DFT results

Formula	Symmetry	Theory	Remark	Mean atomic volume [Å³/atom]	measured
monoclinic ScBiSe3	Cm	LDA	-	25	-
monoclinic ZnWO4	P2/c	r2SCAN	-	11	volume = 11.07 Å³/atom (293 K, diffraction)
triclinic WRh	P-1	r2SCAN	-	15	-
trigonal La2Al2Pb3Ge	P3m1	r2SCAN	doubtful: it relaxed to a cell whose proportions differ from the given one's by over 8%	29	-
trigonal Pb7Sn2	P-31m	optB86b-vdW	-	30	-
monoclinic Sc6As4TeS	C2/m	r2SCAN+SOC	-	21	-
hexagonal Ti4InGeN2	P-6m2	PET-OMAD-S (machine-learned potential)	-	13	-
hexagonal MgCu3Zn2	P6_3/mmc	PET-OMat-S (machine-learned potential)	-	14	-
orthorhombic SiN	Pnnm	PBEsol	-	13	-
monoclinic Ca2La2Pd2CuAg	Cm	HSE06	-	26	-
tetragonal Na2BrCl	P4/mmm	PET-OMat-S (machine-learned potential)	-	25	-
tetragonal Rb2WClI5	I4mm	mBEEF	-	41	-
orthorhombic ScZr2Fe	Pnma	r2SCAN	-	20	-
triclinic Ta2Ag	P-1	EAM (force field)	doubtful: it relaxed to a cell whose proportions differ from the given one's by over 8%	18	-
Cs2PdS2	Immm	PBEsol	-	28	-
tetragonal Co2ZnAl3	P4/mmm	PET-OMat-S (machine-learned potential)	-	13	-
orthorhombic CdZnSn2Sb4	Ama2	r2SCAN	-	33	-
tetragonal Ta4FeZn	P4/mcc	PET-OMat-S (machine-learned potential)	-	16	-
CuAsO4	I41md	r2SCAN	-	10	-
Nb5Ir4Pd	P4/mmm	SevenNet-0 (machine-learned potential)	-	16	-
monoclinic Sc4Ni6SnGe3	Pm	PBEsol	-	15	-
orthorhombic LaCu4In	Cmmm	PBEsol	-	17	-
monoclinic Rb2HOCl	P2_1/m	SevenNet-0+D3(BJ) (machine-learned potential)	-	24	-
BeZn3Te3S	R3m	r2SCAN	-	24	-